gold lithium oxide AuLi₇O₄ in R-3m, rhombohedral by DFT (LDA) (remark: doubtful: it includes the strain energy of another functional's geometry) → formation enthalpy -1.62 eV atom⁻¹
Co8GeSi7 in R3 by DFT-PBE → average volume per atom 11.1 Å3/atom
Si₄CSn₃ in Pm, monoclinic, at 0.5 GPa by DFT-r2SCAN → unit cell dimension a 5.637 Å, b lattice parameter 3.860 Å, cell parameter along the c axis 8.025 Å, calculated density 4.570 g/cm3, average nearest-neighbor distance ⟨d_NN⟩ 2.236 Å, shortest Si nearest-neighbour distance 1.902 Å
intermetallic NiFe in R-3m, rhombohedral by DFT-PBEsol → average volume per atom 10.7 Å3/atom; vs experiment: NiFe (P4/mmm): volume 11.49 Å³/atom (diffraction)
lead cadmium tin sulfide PbCdSn₂S₄ in C2/m, monoclinic, -2.25% biaxial strain in the (100) plane, other dimensions held by DFT-PBE → calculated minimum vertical band gap 0.529 eV
aluminum scandium indium nitride AlSc₄InN₆ in C2/m, monoclinic by DFT-PBE → directional harmonic mean hole mass ⟨1/m_h*⟩⁻¹ 0.496 m_e
SnSiS₂Se₂, 2D form, -1.2% biaxial strain in its plane by PBEsol+D3(BJ) (remark: doubtful) → E_vac − E_CBM 5.32 eV
cubic PbCsBr₃, +1.2% uniaxial strain along [110] by rSCAN → electron effective mass 0.24 m_e